We ran PBE+D3(BJ) on zincblende GaAs (F-43m, cubic) (uniaxial strain ∥ [111]: -1.5%) and found that its average volume per atom is 23.2 Å³ per atom. Experiment gives unstrained GaAs (F-43m) a volume of 22.59 Å³/atom (diffraction).
We ran GFN1-xTB (tight binding) on Al2PAs (P3m1) (-2% uniaxial strain along [0001]) and found that its average volume per atom is 21.2 Å³ per atom.
When Sr₂SnTiO₆ (I4/m, tetragonal) (ε_biax = -1% in the (100) plane) is calculated with rigid-ion Morse (force field), the average volume per atom is 12.6 Å³ per atom.
We ran MEAM (force field) on fcc Pd (at p = 2.5 GPa) and found that its average volume per atom is 14.5 Å³ per atom. When Pd (Fm-3m) at ambient pressure is measured, the volume is 14.71 Å³/atom (diffraction).
We ran r²SCAN+D3(BJ) on ordered InSe₀.₅S₀.₅ (R3m, rhombohedral) and found that its average volume per atom is 27.9 Å³ per atom.
When MgCdHgS₃ (P3m1, trigonal) is calculated with PET-MAD-S 1.6 (machine-learned potential), the average volume per atom is 24.7 Å³ per atom.
When 3C-SiC (F-43m, cubic) (ε_biax = +1.5% in the (110) plane) is calculated with DFT (PBEsol), the average volume per atom is 10.6 Å³ per atom. Measurements on unstrained SiC (F-43m) find a volume of 10.35 Å³/atom (diffraction).
When KAgCl₂ (P4/mmm, tetragonal) is calculated with DFT (PBEsol), the average volume per atom is 24.3 Å³ per atom.
We ran DFT (PBE) on cubic BaTiO₃ (ε_biax = -3% in the (110) plane) and found that its average volume per atom is 12.5 Å³ per atom. Experiment gives unstrained BaTiO3 (Pm-3m) a volume of 12.86 Å³/atom (diffraction).
We ran rev-vdW-DF2 on HfPdSe₄ (P2/m, monoclinic) and found that its average volume per atom is 23.4 Å³ per atom.
We ran MACE-MPA-0 (machine-learned potential) on ordered GeS₀.₄Se₀.₆ (Immm, orthorhombic) (at p = 0.5 GPa) and found that its average volume per atom is 21.6 Å³ per atom.
When InAg₃O₂ (Cmme, orthorhombic) is calculated with DFT (r2SCAN), the average volume per atom is 18.5 Å³ per atom.
When PtIr (R-3m, rhombohedral) is calculated with DFT (PBE), the average volume per atom is 15.0 Å³ per atom.
We ran DFT (PBEsol) on NaYGe₂O₆ (P4/mmm, tetragonal) (at p = 4 GPa) and found that its average volume per atom is 10.2 Å³ per atom.
We ran SevenNet-0 (machine-learned potential) on Hf₂SiNb₂N₅ (Immm, orthorhombic) and found that its average volume per atom is 10.7 Å³ per atom.
When YLuSi₂O₇ (C2, monoclinic) is calculated with DFT (PBE), the average volume per atom is 13.0 Å³ per atom.
When ferroelectric LiTaO₃ is calculated with DFT (PBEsol), the average volume per atom is 10.5 Å³ per atom. Measurements on it find a volume of 10.56 Å³/atom (diffraction).
When spinel HgCr₂S₄ is calculated with DFT (PBEsol), the average volume per atom is 18.8 Å³ per atom.
We ran DFT (PBE) on In₅GaN₅Sb (P3m1, trigonal) and found that its average volume per atom is 18.1 Å³ per atom.
We ran PET-OMAD-S (machine-learned potential) on HfWO₅ (I4mm, tetragonal) (at p = 2.5 GPa) and found that its average volume per atom is 18.8 Å³ per atom.
We ran DFT (PBEsol) on ordered In₀.₅Ga₀.₅N (P3m1, trigonal) (P3m1 ordered phase, 12% dissimilar pairs) and found that its average volume per atom is 13.4 Å³ per atom.
We ran MACE-MPA-0 (machine-learned potential) on ordered Sn₀.₅Ge₀.₅Se (P4/mmm, tetragonal) and found that its average volume per atom is 25.2 Å³ per atom.
We ran DFT (PBE) on AgAu2Sb2 (I4/mmm) and found that its average volume per atom is 23.4 Å³ per atom.
We ran DFT (LDA) on CuGa₅Se₈ (P-42m, tetragonal) and found that its average volume per atom is 22.7 Å³ per atom.
We ran CHGNet 0.3.0 (machine-learned potential) on FePt₃ (P4/mmm, tetragonal) (ε_biax = +1.5% in the (001) plane) and found that its average volume per atom is 14.8 Å³ per atom. Measurements on unstrained FePt3 (Pm-3m) find a volume of 14.42 Å³/atom (diffraction).
We ran PBEsol+D3(BJ) on fluorite-type LuH₂ (Fm-3m, cubic) (ε_biax = -1% in the (001) plane) and found that its average volume per atom is 9.7 Å³ per atom. As measured, unstrained LuH2 (Fm-3m) has a volume of 10.62 Å³/atom (diffraction).
When Ba₃Au₂ (R-3, rhombohedral) (ε_biax = +1% in the (0001) plane) is calculated with DFT (PBEsol), the average volume per atom is 36.3 Å³ per atom.
When CaHf₂O₅ (Cmcm, orthorhombic) (ε_biax = +0.75% in the (001) plane) is calculated with DFT (r2SCAN), the average volume per atom is 14.5 Å³ per atom.
When LiNaO (P4/nmm, tetragonal) is calculated with PBE+D3(BJ), the average volume per atom is 9.9 Å³ per atom.
We ran DFT (r2SCAN) on LaRu4P12 (Im-3) (-0.8% biaxial strain in the (111) plane) and found that its average volume per atom is 15.3 Å³ per atom.
When LaB₆ (Pm-3m, cubic) is calculated with DFT (r2SCAN), the average volume per atom is 10.2 Å³ per atom. Experimentally, it has a volume of 10.26 Å³/atom (diffraction).
When TiCoAl₂ (Pmn2₁, orthorhombic) is calculated with PET-OMat-S (machine-learned potential), the average volume per atom is 14.1 Å³ per atom.